Simulation summary

- CGeSi10 (space group Cm), [010]–[001] shear strain: +1.12%: GFN1-xTB (tight binding) theoretical direct band gap 0.178 eV
- indium gallium nitride (InGaN2) (space group Pmn21), (001) plane strained biaxially by +1%: PBE0@PBE theoretical direct band gap 1.906 eV; vs measured: In0.5Ga0.5N (alloy, wurtzite, P63mc): band gap 1.75 eV (film, 295 K, optical absorption)
- Bi2SeTe2, two-dimensional crystal: r2SCAN theoretical direct band gap 1.472 eV
- Sr2TiSnO6 (space group Pmm2): HSE06 theoretical direct band gap 4.419 eV
- Janus SSeSn: PBE+D3(BJ) theoretical direct band gap 1.234 eV
- strontium carbide (SrC2) (space group I4/mmm), at the lattice parameters of CaC2: PBEsol theoretical direct band gap 1.825 eV
- lead bismuth niobium oxide (Pb2BiNbO6) (space group Amm2): r2SCAN+rVV10 theoretical direct band gap 2.114 eV
- WMoSe2Te2 (space group P3m1), -2.4% uniaxial strain along [1-100], other dimensions held: HSE06 theoretical direct band gap 1.770 eV
- zinc bismuth niobium nitride (Zn2BiNbN4) (space group Pm): PBE theoretical direct band gap 1.123 eV
- Br2Cl2GaK (space group C2/m), at the lattice parameters of TlGaCl2Br2: LDA theoretical direct band gap 1.427 eV
- Br5ClRb6 (space group C2/m), (100) plane strained biaxially by +0.5%: HSE06@PBE theoretical direct band gap 5.260 eV
- SrAl2ZrO6 (space group P4/mmm), at 4 GPa: r2SCAN theoretical direct band gap 2.768 eV
- HSeY (space group P-6m2), +2.4% strain along [11-20], no Poisson relaxation: GW (G₀W₀@PBE) theoretical direct band gap 2.846 eV
- AlAs5In4PSb (space group Cm): HSE06@PBE theoretical direct band gap 0.929 eV
- indium gallium aluminum nitride (InGa2Al3N6) (space group Cm), [010]–[100] shear strain: +6.75%: HSE06@PBE theoretical direct band gap 3.090 eV
- strontium zinc molybdenum oxide (Sr2ZnMoO6) (space group Fm-3m), (110) plane strained biaxially by -1%: HSE06@PBE theoretical direct band gap 4.108 eV
- yttrium scandium oxide (YScO3) (space group P63/mmc): PBEsol theoretical direct band gap 3.230 eV
- molybdenum telluride (MoTe2), two-dimensional crystal, -0.8% in-plane uniaxial strain perpendicular to the shortest lattice vector: PBEsol theoretical direct band gap 1.235 eV
- Hf2O8SiSn (space group I-4m2), (001) plane strained biaxially by +2%: LDA theoretical direct band gap 3.498 eV
- TiSnS2Se2 (space group P3m1): optB88-vdW theoretical direct band gap 0.329 eV
- CuGaW2O8 (space group C2/c), on the lattice of CuInW2O8: PBEsol theoretical direct band gap 0.770 eV
- GaIn3S2Se2 (space group P3m1): GLLB-SC theoretical direct band gap 1.290 eV
- thortveitite-type In2O7Si2, at a pressure of 5 GPa: PBE0@PBE theoretical direct band gap 5.466 eV
- Sn2PbSeTe2 (space group P3m1): HSE06@PBE (remark: doubtful: the step to a band edge, which was taken from another method's bands, may not hold here) theoretical direct band gap 0.228 eV